DFT results

DFT (LDA) predicts that titanium dioxide(B) has an average volume per atom of 11.6 Å^3/atom. When TiO2 (P42/mnm) is measured, the volume is 10.38 Å³/atom (diffraction).

PET-OMat-S (machine-learned potential) predicts that orthorhombic NbPt$_2$ (space group Immm) (using the NbCo$_2$ cell parameters) has a min. optical phonon freq. at Γ (imag. as negative) of 166.8 cm^-1.

DFT-PBEsol gives monoclinic KAlTe$_2$ (space group C2/c) an E$_{form}$ of -0.74 eV per atom.

OFR2 predicts that cubic TiIr$_7$ (space group Fm-3m) ((001) plane strained biaxially by -1%) has a calculated band-gap energy of 0.00 eV.

optB88-vdW predicts that orthorhombic MnCo (space group Pmma) has an average volume per atom of 10.3 Å^3/atom.

optB88-vdW gives Nb3AlC (space group Pm-3m) an average volume per atom of 16.0 Å^3/atom.

DFT-PBEsol predicts that rock-salt gallium nitride (space group Fm-3m) ((111) plane strained biaxially by -2%) has a min. optical phonon freq. at Γ (imag. as negative) of 280.7 cm^-1.

MACE-MPA-0 (machine-learned potential) predicts that B2NP (space group P3m1) (+3% biaxial strain in the (11-20) plane) has an average volume per atom of 9.4 Å^3/atom.

r2SCAN+rVV10 gives tetragonal NiPt$_5$Fe$_2$ (space group I4/mmm) a magnetic moment of 1.23 μB/atom.

HSE12s+SOC gives ZrCoAl5 (space group P4/mmm) a density of electronic states g(E) within roughly 0.2 eV on either side of the Fermi level of 0.252 states/eV per atom.

HSE06+D3 predicts that monoclinic CaClI (space group C2/m) (at a pressure of 1 GPa) has an average volume per atom of 33.3 Å^3/atom.

r2SCAN+rVV10 predicts that tetragonal SrSnN (space group P4/nmm) has an E$_{form}$ of -0.66 eV per atom.

DFT-HSE06 gives monoclinic KLiSnS$_2$ (space group C2/m) (at a pressure of 3 GPa) a longest center-to-vertex distance in the K coordination polyhedron of 3.456 Å and a ΔV/V$_0$ of -14.03 %.

DFT (LDA) gives orthorhombic MnFe$_2$Al$_3$ (space group Cmmm) (using the MnFe$_2$Ga$_3$ cell parameters) a density of electronic states g(E) within roughly 0.4 eV on either side of the Fermi level of 0.776 states/eV per atom and a largest atomic spin magnetic moment of 2.336 Bohr magnetons.

DFT-r2SCAN gives orthorhombic Cd$_3$S$_2$Se (space group Immm) (at a pressure of 0.5 GPa) an average volume per atom of 21.0 Å^3/atom.

DFT-HSE06 gives tetragonal Ba$_4$Ge$_3$O$_{10}$ (space group I4/mmm) (+1.5% strain applied along the [110] axis) a mean transverse normal strain of -0.288 %.

PET-OMAD-S (machine-learned potential) predicts that monoclinic ordered ZnGe$_{0.5}$Si$_{0.5}$N$_2$ (space group Pm) has a Voigt–Reuss–Hill shear modulus of 87.93 GPa, an aggregate Young's modulus Y (VRH) of 223.9 GPa, a Poisson's ratio (Hill) of 0.273, a longitudinal sound speed in the polycrystalline material of 7.203 km s⁻¹, a transverse acoustic velocity v$_T$ in polycrystalline form of 4.023 km s⁻¹ and a Θ$_D$ (elastic) of 599.9 K.

DFT-r2SCAN predicts that cubic LuAgZn$_2$ (space group Fm-3m) has a crystal density of 9.855 g/cm3, a mean NN distance of 2.829 Å, a cell length a of 6.532 Å and an average of the 8 shortest interatomic distances from the Lu site of 2.829 Å.

DFT-PBEsol gives rhombohedral Sr$_3$Cu$_2$AgAs$_3$ (space group R32) an average volume per atom of 22.7 Å^3/atom.

DFT-HSE06 predicts that tetragonal AgIrCu (space group P4/nmm) (remark: doubtful: it includes the strain energy of another functional's geometry) has an E$_{form}$ of 0.33 eV per atom.

Stillinger-Weber (force field) predicts that cubic ordered Cd$_{0.75}$Hg$_{0.25}$Te (space group P-43m) (remark: without LO-TO splitting) has a highest optical phonon frequency at Γ of 199 cm^-1.

DFT-r2SCAN predicts that orthorhombic ordered In$_{0.8}$Al$_{0.2}$Sb$_{0.6}$As$_{0.4}$ (space group Imm2) has an E$_{form}$ of -0.30 eV per atom.

DFT-HSE06 predicts that tetragonal Zr$_2$MoIn (space group P4/mmm) has an elastic modulus C$_{13}$ of 90.69 GPa, an elastic modulus C$_{33}$ of 157.0 GPa, an elastic modulus C$_{44}$ of 37.02 GPa, a Poisson's ratio (Hill) of 0.337, a longitudinal sound speed in the polycrystalline material of 4.806 km s⁻¹ and a transverse acoustic velocity v$_T$ in polycrystalline form of 2.381 km s⁻¹.

PET-OMat-S (machine-learned potential) gives Nb5In3 (space group Cmmm) a K$_0$ of 135 GPa.

SevenNet-0 (machine-learned potential) predicts that rhombohedral MgLaPdAg (space group R3m) has an E$_{form}$ of -0.54 eV per atom.

SevenNet-l3i5 (machine-learned potential) predicts that tetragonal ScAg$_2$Si$_2$ (space group I4/mmm) has an E$_{form}$ of -0.23 eV per atom.

PET-OMAD-S (machine-learned potential) predicts that monoclinic HfTa$_2$Nb$_2$ (space group C2/m) has a Voigt–Reuss–Hill shear modulus of 27.25 GPa, an aggregate Young's modulus Y (VRH) of 76.89 GPa, a Poisson's ratio (Hill) of 0.411, a longitudinal sound speed in the polycrystalline material of 3.690 km s⁻¹, a transverse acoustic velocity v$_T$ in polycrystalline form of 1.436 km s⁻¹ and a Θ$_D$ (elastic) of 184.1 K.

optB88-vdW predicts that K3Sc3Se2STe3 (space group Cm) has an E$_{form}$ of -1.62 eV per atom.

DFT (LDA) predicts that orthorhombic Ca$_3$GeS$_4$ (space group Pmm2) has an average volume per atom of 21.4 Å^3/atom.

DFT-r2SCAN gives cubic Mg$_2$FeH$_6$ (magnesium iron hydride) (space group Fm-3m) an E$_{form}$ of -0.32 eV per atom. Experimentally, it has a formation enthalpy of -232.2 kJ/mol.

MACE-MPA-0 (machine-learned potential) predicts that orthorhombic perovskite MgTiO3 (space group Pnma) (remark: without LO-TO splitting) has a highest optical phonon frequency at Γ of 779 cm^-1. In the lab, MgTiO3 (R-3) shows a highest zone-centre phonon of 714 cm⁻¹ (powder, 293 K, Raman spectroscopy).

LDA (VWN) predicts that tetragonal Zr$_2$Co (space group I4/mcm) has a density of electronic states g(E) within roughly 0.2 eV on either side of the Fermi level of 1.165 states/eV per atom.